compound  symmetry  method  remark  highest optical phonon frequency at Γ [1/cm]  experiment
CaCu2S2  P-3m1, No. 164  r2SCAN  without LO-TO splitting  308  -
BiGaAlSe4  P4/nnc, No. 126  r2SCAN+rVV10  without LO-TO splitting  417  -
P2-NaCoO2  -  r2SCAN+U  without LO-TO splitting  666  NaCoO2 (R-3m): highest zone-centre phonon = 586 cm⁻¹ (powder, Raman scattering)
Na3BiMg2O6  C2/m, No. 12  r2SCAN  without LO-TO splitting  568  -
Ba3Sc2O7  I4/mmm, No. 139  r2SCAN  has imaginary modes; without LO-TO splitting  493  -
Ag2CuF6  P2_1/c, No. 14  PBEsol+U  without LO-TO splitting  494  -
Sr3Ga3N5  P-1, No. 2  r2SCAN  without LO-TO splitting  715  -
MgAs2Te4  R-3m, No. 166  r2SCAN+rVV10  without LO-TO splitting  239  -
Na3DyCl6  P2_1/c, No. 14  r2SCAN+rVV10  without LO-TO splitting  279  -
Tl5Nb2S4Cl9  Immm  r2SCAN+rVV10  has imaginary modes; without LO-TO splitting  595  -
juangodoyite Na2Cu(CO3)2  P2_1/c, No. 14  r2SCAN  without LO-TO splitting  1551  -
AgIn3Se5  P1  r2SCAN+rVV10  without LO-TO splitting  230  -
Sr6Co5O15  C2, No. 5  r2SCAN+U  without LO-TO splitting  671  -
La2SnO5  Pbam  r2SCAN  without LO-TO splitting  594  -
YF3  P-3c1, No. 165  r2SCAN  without LO-TO splitting  486  YF3 (Pnma): highest zone-centre phonon = 514 cm⁻¹ (295 K, polarized Raman)
HfTa(AsO4)3  R3c, No. 161  r2SCAN  has imaginary modes; without LO-TO splitting  1068  -
Ba3Cr2SbO9  Ama2, No. 40  r2SCAN+U  has imaginary modes; without LO-TO splitting  762  -
Bi2W3O10(TeO3)2  C2/c  r2SCAN  without LO-TO splitting  968  -
LiBaLaTe3  Cmcm, No. 63  r2SCAN+rVV10  has imaginary modes; without LO-TO splitting  334  -
BaCu8P4  I4/m, No. 87  r2SCAN  without LO-TO splitting  361  -
Ba2LaRuO6  R-3, No. 148  r2SCAN  without LO-TO splitting  738  -
C6H8NNaO5  Ima2, No. 46  r2SCAN+rVV10  has imaginary modes; without LO-TO splitting  3525  -
beta-TiCu3  -  r2SCAN  without LO-TO splitting  276  -
Cr3MoSe8  Pm, No. 6  r2SCAN+rVV10  without LO-TO splitting  349  -